First-principles data

Formula	Space group	System	Method	Remark	Result	experiment
LaCeAl2Sn2	#187	-	PET-OMat-S (machine-learned potential)	-	formation energy per atom -0.52 eV per atom	-
ordered Al0.2Sc0.8N	#166	-	PET-OMAD-S (machine-learned potential)	-	V/N 10.6 A^3/atom	-
KCrO2	R-3m	-	PBEsol	not the ground state	largest atomic spin magnetic moment 2.833 Bohr magnetons	-
ordered Ge0.5Si0.5O2	#65	+1.5% (001) biaxial strain	GW (G₀W₀@PBE)	-	calculated direct gap Eg,dir 4.734 eV	-
In2NSb	#115	-	PBEsol	-	single-crystal elastic constant C44 13.06 GPa	-
AlScO3	#156	-	WC	-	conduction-band effective mass 0.44 m_0	-
Ni6Ge2P	P-62m	at 6 GPa	PBEsol	-	V/N 11.0 A^3/atom	-
ScVTe10	-	ultrathin sheet, biaxially strained in plane by -1.6%	PBE	-	nearest-neighbor distance averaged over all atoms 2.844 Å; vertical distance between the top and bottom atoms 5.345 Å; shortest V–X distance (X in the first shell) 2.816 Å; longest center-to-vertex distance in the V coordination polyhedron 2.852 Å	-
Al2GaAs3	#119	-	PBEsol	-	density 4.220 g cm⁻³; nearest-neighbor distance averaged over all atoms 2.457 Å; cell length a 4.015 Å; cell length c 17.02 Å; avg. NN distance at the Al site (4 neighbors) 2.458 Å	-
Ni5Au7AgIn3	Amm2	-	PBEsol	-	V/N 15.6 A^3/atom	-
PbZrO2Se	#123	pressurized to 7.5 GPa	MACE-MPA-0 (machine-learned potential)	without LO-TO splitting	top zone-centre optical mode 443 cm⁻¹	-
2H-AlP	-	ε = +3% along [1-100], all other strain components zero	PBE	without LO-TO splitting	top zone-centre optical mode 410 cm⁻¹	-
FeC2N2S2	#2	(001) plane strained biaxially by +1.6%, remaining dimensions unchanged	optB88-vdW	-	total magnetic moment per atom 0.00 μB per atom	-
La2YLuO6	#6	-	r2SCAN	doubtful: it includes the strain energy of another functional's geometry	formation energy per atom -3.82 eV per atom	-
Ru7Co	Amm2	-	PBEsol	-	V/N 12.9 A^3/atom	-
HfTaNbSe6	#156	-	r2SCAN+rVV10	doubtful: it includes the strain energy of another functional's geometry	formation energy per atom -1.11 eV per atom	-
orthorhombic SiSe2	-	-	PBE+D3	-	directional harmonic mean hole mass ⟨1/mh*⟩⁻¹ 1.353 m_0	-
dolomite-type SrB2SnO6	#148	-	PW91	-	V/N 12.3 A^3/atom	volume = 11.82 Å³/atom (diffraction)
AgCrP2Se6	-	sheet, +1.2% uniaxial strain in its plane, at right angles to a shortest lattice vector	PBEsol	-	largest atomic spin magnetic moment 2.681 Bohr magnetons; total energy per atom referenced to zero strain 0.662 meV per atom; uniaxial stress (tension positive) 0.571 N/m	-
6H-Ba4Ta2O9	#176	+1.2% (0001) biaxial strain	PBEsol	-	total energy per atom referenced to zero strain 2.344 meV per atom; mean in-plane stress σ∥ (positive = tensile) 1.765 GPa	-
PbSnSTe	#25	+1% (001) biaxial strain	PBE	-	V/N 32.6 A^3/atom	-
La3V3Tl2C2	#115	-	r2SCAN	-	mean density of states in a window of roughly ±0.2 eV centred on EF 0.376 states/eV per atom; spin polarization around the Fermi energy 60.92 %; largest atomic spin magnetic moment 2.434 Bohr magnetons	-
ZrTe2	#64	-	LDA	-	formation energy per atom -0.92 eV per atom	ZrTe2 (P-3m1): formation enthalpy = -294.1 kJ/mol (powder, 298.15 K, fluorine combustion calorimetry)
Sr2BiTaO6	Pmm2	-	HSE06	-	calculated direct gap Eg,dir 3.124 eV	-